Within HSE, TiVO4 (space group No. 119) (initial structure: F222) is found to have a theoretical E_g of 0.00 eV.

spinel Na2MoO4 (+1% strain along [001], no Poisson relaxation) was studied in GGA-PBEsol (remark: without LO-TO splitting), where its highest phonon wavenumber at q = 0 (without LO–TO splitting) equals 893 1/cm. Experimentally, unstrained Na2MoO4 (cubic spinel, Fd-3m) has a highest zone-centre phonon of 888 cm⁻¹ (powder, 300 K, Raman spectroscopy).

rock-salt SnS was studied in GGA-PBEsol, where its isotropic shear modulus μ (Hill approximation) equals 32.59 GPa, its polycrystalline Young's modulus (Hill) equals 83.05 GPa, its elastic stiffness c11 equals 154.3 GPa, its elastic stiffness c12 equals 14.78 GPa, its elastic stiffness c44 equals 18.49 GPa and its Poisson's ratio ν_H in the Hill approximation equals 0.274. Experiment gives SnS (Pnma) a shear modulus of 14.5 GPa (ultrasonic pulse echo), a Young's modulus of 39.6 GPa (ultrasonic pulse echo) and a Poisson's ratio of 0.37 (ultrasonic pulse echo).

Within GGA-PBE, WMoO6 (space group No. 14) (remark: doubtful: it includes the strain energy of another functional's geometry) is found to have a relative energy with respect to the Cmm2 (form 1) polymorph of 70.13 meV atom⁻¹.

Within GGA-PBEsol, Au3CuSi4 (space group No. 10) is found to have a formation energy per atom of 0.08 eV/atom.

Within PET-OMat-S (machine-learned potential), VNbO4 (space group No. 65) (+1% (001) biaxial strain) is found to have a volume per atom of 11.8 Å3/atom.

Within GGA-PBE, CaHfFe4 (space group No. 187) (non-spin-polarized) (remark: doubtful) is found to have a lattice parameter c of 8.179 angstrom and a density of 8.663 g cm⁻³.

Zn2SSe (space group No. 166) was studied in PET-OMAD-S (machine-learned potential), where its formation energy per atom equals -0.48 eV/atom.

Zr2Hf3N5 (space group No. 166) was studied in PET-OMat-S (machine-learned potential), where its isotropic shear modulus μ (Hill approximation) equals 133.4 GPa, its polycrystalline Young's modulus (Hill) equals 339.0 GPa, its elastic stiffness c11 equals 415.3 GPa, its elastic stiffness c12 equals 148.5 GPa, its elastic stiffness c13 equals 175.6 GPa and its elastic stiffness c33 equals 382.5 GPa.

ψ-Au3In2 (-0.5% [11-20] uniaxial strain) was studied in PET-OMat-S (machine-learned potential), where its volume per atom equals 22.0 Å3/atom.

Within PET-OMat-S (machine-learned potential), cubic Ag2O (space group Pn-3m) (remark: without LO-TO splitting) is found to have a highest phonon wavenumber at q = 0 (without LO–TO splitting) of 515 1/cm. In the lab, it shows a highest zone-centre phonon of 540 cm⁻¹ (powder, 300 K, far-infrared absorption).

Within r²SCAN, In5PAs3Sb (space group Cm) is found to have a cell parameter a of 14.43 angstrom, a lattice parameter b of 4.357 angstrom, a lattice parameter c of 10.66 angstrom, a density of 5.420 g cm⁻³, an average nearest-neighbour interatomic distance of 2.631 angstrom and a conventional unit cell angle β of 119.5 °.

Within GGA-PBEsol, FeCoNi2B2 (space group Fmm2) is found to have a volume per atom of 8.5 Å3/atom.

CdZnTe2 (space group No. 26) was studied in PET-MAD-S 1.6 (machine-learned potential) (remark: without LO-TO splitting), where its highest phonon wavenumber at q = 0 (without LO–TO splitting) equals 179 1/cm.

Within GGA-PBEsol, HfSnO4 (space group No. 166) is found to have a theoretical minimum direct band gap of 2.802 eV.

InGaAlP3 (space group P3m1) (+1% biaxial strain in the (10-10) plane) was studied in LAK, where its theoretical minimum direct band gap equals 1.928 eV.

SnSi4C5 (space group No. 156) (+3% [11-20] uniaxial strain) was studied in HSE06@PBE, where its theoretical E_g equals 1.64 eV.

A two-dimensional structure of CrMoO6 (both in-plane lattice constants changed by -1%) was studied in r²SCAN, where its conduction-band effective mass equals 0.99 m0.

LiMnPO4 (space group No. 113) was studied in r2SCAN0 (remark: not the ground state; doubtful: it includes the strain energy of another functional's geometry), where its energy relative to the ordered I-4 structure equals 37.70 meV atom⁻¹.

Within r2SCAN+rVV10, WRuIr2 (space group No. 25) (-1% [001] uniaxial strain) is found to have a near-Fermi-level density of states (DOS, window half-width ≈ 0.2 eV) of 0.555 states/eV per atom and a Fermi velocity averaged over the Fermi surface of 5.232 10⁵ m/s.

MgZn3O4 (space group P3m1) (+2.4% biaxial strain in the (0001) plane) was studied in r2SCAN+D3(BJ)-ATM, where its elastic strain energy equals 8.496 meV atom⁻¹ and its average in-plane normal stress (+ tensile, − compressive) equals 4.698 GPa.

Within PBE+D3(BJ), WMoS2Se2 (space group No. 156) (-3% (0001) biaxial strain) is found to have a relative change in the (0001) interplanar spacing of 1.114 %.

Within GGA-PBEsol, rock-salt AlN is found to have an isotropic shear modulus μ (Hill approximation) of 228.4 GPa, a polycrystalline Young's modulus (Hill) of 531.6 GPa, an elastic stiffness c11 of 455.7 GPa, an elastic stiffness c12 of 167.2 GPa and an elastic stiffness c44 of 310.9 GPa. Experiment gives AlN (P63mc) a shear modulus of 127 GPa (ceramic, hot pressed, 1% porosity) and a Young's modulus of 345 GPa (298 K).

Mo2O3S3 (space group No. 12) (pressure: 5 GPa) was studied in GGA-PBEsol, where its volume per atom equals 18.0 Å3/atom.

HfZrO4 (space group No. 119) was studied in WC, where its formation energy per atom equals -3.60 eV/atom.

Within GGA-PBEsol, Li2PtO2 (space group No. 71) is found to have a volume per atom of 10.4 Å3/atom.

Within GGA-PBEsol, wurtzite ZnS (space group No. 186) is found to have a conduction-band effective mass of 0.17 m0. In experiments on it, the electron mass is 0.28 m_e (experimental value quoted from Madelung's 1992 compilation).

Within revPBE, CrN (space group No. 139) (+1% (001) biaxial strain) is found to have a net spin moment of 0.00 Bohr magnetons per atom.

Within r²SCAN, YBa2Cu3O7 (space group Pmmm) (-1% biaxial strain in the (001) plane) is found to have a volume per atom of 13.1 Å3/atom. As measured, unstrained YBa2Cu3O7 (Pmmm) has a volume of 13.24 Å³/atom (diffraction).

Within WC, Hg3Bi2 (space group Pn-3m) is found to have a near-Fermi-level density of states (DOS, window half-width ≈ 0.2 eV) of 0.628 states/eV per atom.

ZrHf3Si4 (space group Pmmm) was studied in GGA-PBE, where its near-Fermi-level density of states (DOS, window half-width ≈ 0.2 eV) equals 0.428 states/eV per atom.

Within GGA-PBEsol, In2NAs (space group No. 115) (at the lattice parameters of In2NP) is found to have an average nearest-neighbour interatomic distance of 2.282 angstrom and an average As-site bond length (4 nearest neighbors) of 2.525 angstrom.